{"formula": "SnZnSe2", "sg": "P63mc, No. 186", "xc": "optB88-vdW", "average volume per atom [Å³/atom]": 28}
{"formula": "AcCuF6", "sg": "C2/m, No. 12", "xc": "r2SCAN", "net spin moment [Bohr magnetons per atom]": 0.0}
{"formula": "Au3SnSb2", "sg": "Fmmm", "xc": "r2SCAN", "calculated energy gap [eV]": 0.0}
{"formula": "KLaO2", "sg": "P63/mmc, No. 194", "xc": "LDA", "Debye temperature from elastic constants [K]": 342.6}
{"formula": "TiTaAgAl", "sg": "Pmmm, No. 47", "case": "lattice parameters set to TiTaRuAl values", "xc": "PBEsol", "electronic DOS in a window of about ±0.2 eV centered on the Fermi energy [states/eV per atom]": 0.951, "average Fermi velocity [10⁵ m/s]": 3.968, "Drude plasma energy ħω_p averaged over directions [eV]": 5.751, "orientationally averaged ρλ figure of merit [10⁻¹⁶ Ω m²]": 7.079}
{"formula": "LuScSi2O7", "sg": "C2", "xc": "vdW-DF-C09", "remark": "doubtful: it includes the strain energy of another functional's geometry", "mixing energy relative to Sc2Si2O7 and Lu2Si2O7 in the C2/m structure [meV atom⁻¹]": -1.696}
{"formula": "ZnTi5", "sg": "P-6m2, No. 187", "xc": "r2SCAN", "phonon-limited basal-plane resistivity at 300 K [μΩ-cm]": 47.04, "phonon-limited electrical resistivity ρc at 300 K [μΩ-cm]": 182.9, "electron-phonon coupling parameter": 0.532, "conduction-electron mean free path at 300 K [nm]": 2.800}
{"formula": "beta-Bi2Ti4O11", "xc": "r2SCAN", "average volume per atom [Å³/atom]": 12, "experiment": "volume = 12.24 Å³/atom (diffraction)"}
{"formula": "Sr2Ir", "sg": "Fm-3m, No. 225", "xc": "HSE06", "remark": "doubtful: it includes the strain energy of another functional's geometry", "formation enthalpy [eV atom⁻¹]": 0.0}
{"formula": "RbAgSnCl6", "sg": "P312, No. 149", "xc": "r2SCAN", "electron effective mass [mₑ]": 1.08}
{"formula": "TiV2Ga3", "sg": "Cmmm", "case": "+1.2% uniaxial strain along [010]", "xc": "r2SCAN", "average volume per atom [Å³/atom]": 14}
{"formula": "SiSeSF5", "sg": "Cm, No. 8", "xc": "r2SCAN+D4", "calculated energy gap [eV]": 0.0}